Calculated properties

- alpha-Si3N4: PET-OMAD-S (machine-learned potential) cell volume per atom 10.5 Å3/atom; vs experiment: volume 10.49 Å³/atom (diffraction)
- SiGeBi2Se6 (P31m): optB88-vdW cell volume per atom 28.9 Å3/atom
- Cd2Zn3S2Te3 (R3m), at 1.5 GPa: Stillinger-Weber (force field) cell volume per atom 26.2 Å3/atom
- ZnInAsSe (R3m, #160): DFT-r2SCAN cell volume per atom 25.8 Å3/atom
- VMoSi3Ge (Cm, #8): DFT-PBEsol cell volume per atom 13.3 Å3/atom
- HgZn3S3Te (R3m), +1.6% uniaxial strain along [1-100]: r2SCAN+D4 cell volume per atom 22.8 Å3/atom
- GaTe (Fmm2, #42): r2SCAN+D3(BJ) cell volume per atom 30.7 Å3/atom; vs experiment: GaTe (C2/m): volume 29.94 Å³/atom (diffraction)
- Au2InPd2Sb (P-4m2, #115): DFT-HSE06 cell volume per atom 20.8 Å3/atom
- AuGaTe2 (I-42d, #122): AM05 cell volume per atom 29.7 Å3/atom
- KRb3Pd2H4 (Amm2, #38), ε_[010] = -2.4%, uniaxial: DFT-r2SCAN cell volume per atom 22.6 Å3/atom
- SrRuZn (P-6m2, #187): HSEsol (remark: doubtful: it relaxed to a cell whose proportions differ from the given one's by over 8%) cell volume per atom 21.7 Å3/atom
- β-InSe (P63/mmc): optB88-vdW cell volume per atom 31.0 Å3/atom
- Tl2FBr (R-3m, #166): DFT-r2SCAN cell volume per atom 28.0 Å3/atom
- B3N2As (P3m1), at 4 GPa: LAK cell volume per atom 8.4 Å3/atom
- Cs3BrI2 (P-3m1): PBEsol+D3(BJ) cell volume per atom 49.4 Å3/atom
- Nb2W4Mo3 (P-3m1, #164): PET-OMAD-S (machine-learned potential) cell volume per atom 15.9 Å3/atom
- LiTlBr2 (Cmcm, #63): SevenNet-l3i5 (machine-learned potential) cell volume per atom 31.1 Å3/atom
- RbSe (Immm, #71): PET-MAD-S 1.6 (machine-learned potential) cell volume per atom 42.4 Å3/atom
- HfV2AlIn3 (Fmm2, #42): PET-OMat-S (machine-learned potential) cell volume per atom 18.8 Å3/atom
- Ni3Sn4 (C2/m, #12), at p = 15 GPa: DFT (LDA) cell volume per atom 15.4 Å3/atom; vs experiment: Ni3Sn4 (C2/m) at ambient pressure: volume 17.86 Å³/atom (diffraction)
- PbSn3Te2Se2 (Cmmm, #65): DFT (LDA) cell volume per atom 28.6 Å3/atom
- IrCu2Ga (P4/mmm, #123): SCAN cell volume per atom 12.6 Å3/atom
- CsKBr2 (R-3m, #166), at p = 3 GPa: HSE12 cell volume per atom 36.4 Å3/atom
- Ba2BiNbO6 (R-3, #148), +2% isotropic strain within the (0001) plane: r2SCAN+D3(BJ)-ATM cell volume per atom 16.0 Å3/atom
- TaTiW6 (P4/mmm): MACE-MPA-0 (machine-learned potential) cell volume per atom 16.3 Å3/atom
- SiSTe (P21/c, #14): r2SCAN+rVV10 cell volume per atom 29.1 Å3/atom
- FrAg3S2 (P-3m1, #164): DFT-PBEsol cell volume per atom 30.9 Å3/atom
- Zr2Ir (I4/mcm): DFT (LDA) cell volume per atom 19.3 Å3/atom
- AgGaO2 (I-42d, #122), ε_[110] = +2.4%, uniaxial: DFT-r2SCAN cell volume per atom 13.5 Å3/atom; vs experiment: unstrained AgGaO2 (Pna21): volume 13.59 Å³/atom (293 K, diffraction)
- Lu2Mn3Fe (R-3m, #166): DFT-r2SCAN (remark: doubtful) cell volume per atom 18.4 Å3/atom
- SrNiCuGa (R3m): DFT-PBEsol cell volume per atom 19.5 Å3/atom
- Li2PbGeS4 (I-42m, #121), ε_[001] = +1.2%, uniaxial: DFT-r2SCAN cell volume per atom 21.0 Å3/atom